Crystal  Space group  Case  Functional  Result  experiment
I₂Zn  R3̄m  fixed NiI₂ cell  rev-vdW-DF2  direction-averaged hole mass mh (harmonic mean) 0.598 m₀  -
C₆Ta₂VW₃  Cm  ε_biax = -1% in the (010) plane  r2SCAN  near-Fermi-level density of states (DOS, window half-width ≈ 0.4 eV) 0.499 states/eV per atom; E_strain 5.266 meV atom⁻¹; half-trace of the in-plane stress tensor (compression negative) -7.818 GPa  -
ordered Ta₀.₅Nb₀.₅C  P6̄  -  PBE  near-Fermi-level density of states (DOS, window half-width ≈ 0.4 eV) 0.539 states/eV per atom  -
H₂InKSe₂  Pm  -  PBEsol  formation enthalpy -0.4 eV/atom  -
gamma-Ni  -  -  PBE  total magnetic moment per atom 0.6 μB per atom  saturation moment per atom 0.6 μB (bulk)
Bi₂FeO₆Ru  R3  -  PET-OMat-S (machine-learned potential)  isotropic shear modulus μ (Hill approximation) 33.03 GPa; E_VRH 89.59 GPa; single-crystal elastic constant C11 186.8 GPa; single-crystal elastic constant C12 127.0 GPa; single-crystal elastic constant C13 70.57 GPa; single-crystal elastic constant C33 104.3 GPa  -
AlIn3AsSb3  R3m  -  r2SCAN  K0 50 GPa  -
AsBiK₄Zn  R3m  -  PBE  single-crystal elastic constant C33 32.24 GPa; single-crystal elastic constant C44 2.86 GPa  -
Sc3GaO6  R3  -  MACE-MPA-0 (machine-learned potential)  atomic volume 11 Å³/atom  -
ordered Hf₀.₅Zr₀.₅Zn₃  I4mm  -  PET-OMat-S (machine-learned potential)  formation enthalpy -0.2 eV/atom  -
La₂O₂Te  I4/mmm  ε_biax = +2% in the (001) plane  PET-OMat-S (machine-learned potential)  atomic volume 23 Å³/atom  unstrained La2O2Te (I4/mmm): volume 22.13 Å³/atom (diffraction)
AsNbSe₂Te₂  P6̄m2  -  PW91  calculated energy band gap 0.0 eV  -